DFT results

| Crystal | Symmetry | System | Theory | Remark | Result | experiment |
|---|---|---|---|---|---|---|
| Ta₄Mo intermetallic | I4/m | - | PET-OMAD-S (machine-learned potential) | - | G_Hill 51.87 GPa; Hill-averaged Young's modulus 142.7 GPa; elastic tensor component C11 255.9 GPa; elastic tensor component C12 163.3 GPa; elastic tensor component C13 149.7 GPa; elastic tensor component C33 275.9 GPa | - |
| barium tungsten arsenide (BaWAs₃) | C2/m | at 3 GPa | GGA-PBEsol | - | cell volume per atom 26.2 A^3/atom | - |
| zirconium silver antimonide (ZrAg₅Sb) | P4/mmm | - | PET-MAD-S 1.6 (machine-learned potential) | - | elastic tensor component C11 71.93 GPa; elastic tensor component C12 97.67 GPa; elastic tensor component C13 73.18 GPa; elastic tensor component C33 104.1 GPa; elastic tensor component C44 8.12 GPa | - |
| Y₂TeH₄ | R3̄m | - | r2SCAN meta-GGA | without LO-TO splitting | highest Γ-point phonon frequency 1133 cm⁻¹ | - |
| bismuth gallium oxide (Bi₃GaO) | Pm3̄m | - | MACE-MPA-0 (machine-learned potential) | doubtful: the cell is unstable against strain in DFT | speed of sound (longitudinal, polycrystalline) 3.057 km/s; transverse wave speed c_T in a polycrystalline solid 1.048 km/s; Debye temperature from elastic wave velocities 120.2 K | - |
| BiAuF6 | Fm-3m | - | MACE-MPA-0 (machine-learned potential) | - | lowest q = 0 optical phonon frequency ν_opt (minus sign if imaginary) 45.85 cm⁻¹ | - |
| rhombohedral aluminium carbide | - | +2% uniaxial strain along [11-20] | HSE06 hybrid DFT | - | calculated E_g 1.91 eV | unstrained Al4C3 (R-3m): band gap = 3.0 eV (approximate value) |
| SrPdNiZn intermetallic | R3m | - | GGA-PBEsol | - | cell volume per atom 20.4 A^3/atom | - |
| Ag₂CuAl intermetallic | P4mm | - | BLYP | - | cell volume per atom 16.7 A^3/atom | - |
| lithium rhodium oxide (Li₃RhO₄) | Cmmm | +1% biaxial strain in the (010) plane | HSE06 hybrid DFT | - | lattice parameter a 5.977 Å; lattice parameter b 7.868 Å; unit-cell edge length c 3.010 Å; theoretical density 4.405 g/cm^3; average nearest-neighbor distance 1.940 Å; minimum distance from Li to its nearest neighbors 1.973 Å | - |
| Ru₂NiAl₃ intermetallic | P4/mmm | on the lattice of Ru2RhAl3 | r2SCAN meta-GGA | - | N(E) within ~0.2 eV of E_F 0.515 states/eV per atom | - |
| AgAlSe₂ (silver aluminum diselenide) | P4̄m2 | - | r2SCAN+D3(BJ)-ATM | - | calculated minimum direct band gap 1.355 eV | AgAlSe2 (I-42d): band gap = 2.7 eV (powder, diffuse reflectance) |
| Ba2RuInO6 | Fm-3m | - | HSEsol | not the ground state | hole conductivity effective mass (directional harmonic mean) 2.108 m_0; G_Hill 93.03 GPa; Hill-averaged Young's modulus 236.3 GPa; elastic tensor component C11 304.9 GPa; elastic tensor component C12 104.7 GPa; elastic tensor component C44 88.58 GPa | - |
| LiIrTe2 | R-3m | - | r2SCAN+D3(BJ) | - | calculated E_g 0.56 eV | - |
| tantalum niobium phosphide (TaNbP₂) | Pmm2 | +1.5% biaxial strain in the (010) plane, other dimensions held | r2SCAN meta-GGA | - | lowest q = 0 optical phonon frequency ν_opt (minus sign if imaginary) 81.33 cm⁻¹ | - |
| Rb₂Ca₂SbBi | P4mm | +3% uniaxial strain along [100] | r2SCAN+D4 | - | cell volume per atom 42.4 A^3/atom | - |
| L21 MnCo₂Ge | - | at 5 GPa | PET-OMat-S (machine-learned potential) | - | lowest q = 0 optical phonon frequency ν_opt (minus sign if imaginary) 224.1 cm⁻¹ | - |
| Sc₂HfZn intermetallic | P4/mmm | - | GGA-PBEsol | - | cell volume per atom 20.1 A^3/atom | - |
| MoAl3Cu2 | P4/mmm | - | PET-MAD-S 1.6 (machine-learned potential) | - | G_Hill 54.78 GPa; Hill-averaged Young's modulus 145.2 GPa; elastic tensor component C11 212.3 GPa; elastic tensor component C12 94.87 GPa; elastic tensor component C13 123.2 GPa; elastic tensor component C33 148.6 GPa | - |
| GaAl3AsSb3 | R3m | - | GW (G₀W₀@r2SCAN) | - | calculated minimum direct band gap 1.092 eV | - |
| CsHBrI | Pm | - | r2SCAN meta-GGA | doubtful | hole conductivity effective mass (directional harmonic mean) 0.944 m_0 | - |
| Ta₅Mo intermetallic | C2/m | on the lattice of V5Mo | PET-OMat-S (machine-learned potential) | - | lowest q = 0 optical phonon frequency ν_opt (minus sign if imaginary) 136.0 cm⁻¹ | - |
| GaAlN2 | R-3m | at 4 GPa | DD-RSH-CAM | - | calculated minimum direct band gap 5.039 eV | - |
| Ag₄AuSn intermetallic | C2 | -3.6% uniaxial strain along [001] | BEEF-vdW | - | N(E) within ~0.2 eV of E_F 0.299 states/eV per atom; uniaxial stress (+ tensile, − compressive) -2.154 GPa | - |
| Au₅Ag intermetallic | P2/m | - | HSE03 | - | cell volume per atom 17.6 A^3/atom | - |
| CdGa₄P₄Se | R3m | - | r2SCAN meta-GGA | - | ΔE_f -0.53 eV atom⁻¹ | - |
| InAl₃N₂As₂ | P3m1 | - | r2SCAN meta-GGA | - | cell volume per atom 17.4 A^3/atom | - |
| SnS2 | Pnnm | on the lattice of PbS2 | MS1 | - | calculated E_g 0.64 eV | unstrained SnS2 (2H): band gap = 2.18 eV |
| indium gallium yttrium nitride (InGaY₂N₄) | R3m | - | r2SCAN meta-GGA | doubtful | static dielectric constant κ 13.2 | - |
| CaPd₂AsP₃ | Imm2 | +2.4% biaxial strain in the (001) plane | r2SCAN meta-GGA | - | maximum first-shell bond length around palladium 2.848 Å; strain along the (001) plane normal -1.440 % | - |
| beryllium silver titanium oxide (BeAg₂TiO₄) | I4̄2m | - | MGGAC | doubtful | hole conductivity effective mass (directional harmonic mean) 2.361 m_0 | - |
| MoMnFeAl intermetallic | P4mm | - | MACE-MPA-0 (machine-learned potential) | - | compression modulus 160 GPa | - |